Simulation summary

lithium oxide LiO₂ (space group P4/mbm, No. 127) by DFT-r2SCAN -> formation energy -0.93 eV per atom
rhombohedral LaOF (space group R-3m) by DFT-r2SCAN -> formation energy -4.16 eV per atom; vs experiment: formation enthalpy -1211 kJ/mol, or -4.184 eV/atom (powder, 298 K, oxide melt drop solution calorimetry)
titanium tin oxide Ti₅Sn₃O (space group P6₃/mcm, No. 193) by r²SCAN+rVV10 -> formation energy -0.97 eV per atom
Tm5S7 (space group C2/m) by DFT-r2SCAN -> formation energy -2.38 eV per atom
In₄Se₃S₂ (space group C2/m, No. 12) by r²SCAN+rVV10 -> formation energy -0.64 eV per atom
molybdenum ruthenium aluminum boride Mo₄RuAl₆B₄ (space group Immm, No. 71) by DFT-r2SCAN -> formation energy -0.54 eV per atom
barium indium tantalum sulfide Ba₂InTaS₆ (space group P2₁/c, No. 14) by DFT-r2SCAN -> formation energy -1.57 eV per atom
W₂Ta₂Na₃KO₁₂ (space group R3̄m, No. 166) by DFT-r2SCAN -> formation energy -2.59 eV per atom
lithium silver antimonide LiAg₂Sb (space group Cmcm, No. 63) by DFT-r2SCAN -> formation energy -0.21 eV per atom
AlCdAuCs₂SiP₄ (space group P2, No. 3) by r²SCANh -> formation energy -0.56 eV per atom
Ca-La-Ir compound Ca₃LaIr (space group P4/mmm, No. 123) by DFT-PBEsol -> formation energy -0.25 eV per atom
K2Na2ScIn3O8 (space group R-3m) by DFT-r2SCAN -> formation energy -2.13 eV per atom